compound & space group & case & theory & remark & result & expt. \\
\hline
Ti$_3$Pt$_3$SnSi$_2$ & Imm2 & - & HSE06 hybrid DFT & - & calculated E$_g$ 1.61 eV & - \\
GaPSSe3 & P1 & +0.5% biaxial strain in the (001) plane & GGA-PBEsol & - & E(ε) − E(0) 0.066 meV per atom; average in-plane stress (tensile positive) 0.086 GPa & - \\
BaSrTiSe$_4$ & P2$_1$/m & - & r2SCAN meta-GGA & - & volume 30.7 Å^3/atom & - \\
Be$_2$Zn$_3$CdSe$_2$S$_2$Te$_2$ & P1 & - & GGA-PBEsol & doubtful & directional harmonic mean hole mass ⟨1/m$_h$*⟩⁻¹ 0.513 m0 & - \\
Sc$_2$TiN$_2$ & R-3m & - & GGA-PBEsol & - & volume 12.9 Å^3/atom & - \\
LaYTl2S4 & P2/m & +1.6% biaxial strain in the (001) plane & MS1 & - & volume 28.7 Å^3/atom & - \\
CdI2-type titanium ditelluride & - & - & rVV10 & - & volume 27.9 Å^3/atom & volume 26.76 Å³/atom (diffraction) \\
Ag$_3$TaS$_3$Te & R3m & - & r2SCAN meta-GGA & - & electron effective mass m* 1.23 m0 & - \\
SrSnS$_2$ & R-3m & - & r2SCAN meta-GGA & - & lowest optical-branch frequency at the BZ center (negative for an imaginary mode) 27.62 cm^-1 & - \\
Ti$_2$FeIr$_2$PdAl$_2$ & P-4m2 & -1% isotropic strain within the (001) plane & GGA-PBEsol & - & density of states within about 0.2 eV of the Fermi energy 0.461 states/eV per atom; spin polarization around the Fermi energy 13.08 %; max. atomic spin moment m$_s$ 0.653 μB; E(ε) − E(0) 1.222 meV per atom; average in-plane stress (tensile positive) -1.277 GPa & - \\
LuScAu$_2$O$_6$ & P2/m & in the unit cell of ScGaAu$_2$O$_6$ & GGA-PBEsol & doubtful & one-third of the trace of the high-frequency dielectric tensor 7.093; polarization-averaged long-wavelength refractive index 2.663 & - \\
MoSnS$_4$ & I-4 & - & r2SCAN meta-GGA & doubtful: the gap is so narrow that the bands may be inverted & electron effective mass m* 0.32 m0 & - \\
rhombohedral Bi & R-3m & -1.5% uniaxial strain along [1-100] & r2SCAN meta-GGA & - & lowest optical-branch frequency at the BZ center (negative for an imaginary mode) 88.34 cm^-1 & - \\
Mn$_4$Fe$_2$GeSi & P-4m2 & pressure: 16 GPa & r2SCAN meta-GGA & doubtful & density of states within about 0.2 eV of the Fermi energy 0.330 states/eV per atom; spin polarization around the Fermi energy 97.50 %; max. atomic spin moment m$_s$ 2.871 μB & - \\
Si$_3$GeSn$_2$ & P3m1 & - & DFT-LDA & - & single-crystal elastic constant C33 149.1 GPa; single-crystal elastic constant C44 42.05 GPa; VRH Poisson's ratio 0.228; empirical-model Hv 7.040 GPa; polycrystalline longitudinal sound velocity 5.405 km s⁻¹; transverse wave speed c$_T$ in a polycrystalline solid 3.209 km s⁻¹ & - \\
Mg3Hg2Se3Te2 & Cm & - & r2SCAN meta-GGA & - & transverse wave speed c$_T$ in a polycrystalline solid 1.679 km s⁻¹; elastic-constant Debye temperature T$_D$ 180.7 K & - \\